BaMgAg<sub>2</sub>V<sub>2</sub>O<sub>8</sub> [P-3, trigonal], uniaxial [0001] strain of -0.8%; DFT (PBEsol); volume: 13 Å³ per atom
Mg<sub>2</sub>YSbO<sub>6</sub> [R3, rhombohedral]; r2SCAN meta-GGA; volume: 12 Å³ per atom
B2 VRu, uniaxial [111] strain of +2.4%; AM05; volume: 13 Å³ per atom; vs measured: unstrained VRu (Pm-3m): volume = 13.37 Å³/atom (diffraction)
Cd<sub>4</sub>ZnHgSe<sub>5</sub>Te [Cm, monoclinic], uniaxial [001] strain of -1.5%; HSE06 hybrid DFT; volume: 29 Å³ per atom
CsCdCoH<sub>6</sub> [P312, trigonal], at a pressure of 3 GPa; DFT (PBEsol); volume: 12 Å³ per atom
Ru<sub>3</sub>Ni [Pmm2, orthorhombic], biaxial ε<sub>∥</sub> = -1.5%, (001) plane; CHGNet 0.3.0 (machine-learned potential); volume: 13 Å³ per atom
rock-salt PbTe [Fm-3m, cubic]; DFT-LDA; volume: 32 Å³ per atom; vs measured: volume = 29.18 Å³/atom (diffraction)
Co<sub>5</sub>PtCu [I4mm, tetragonal]; r2SCAN meta-GGA; volume: 12 Å³ per atom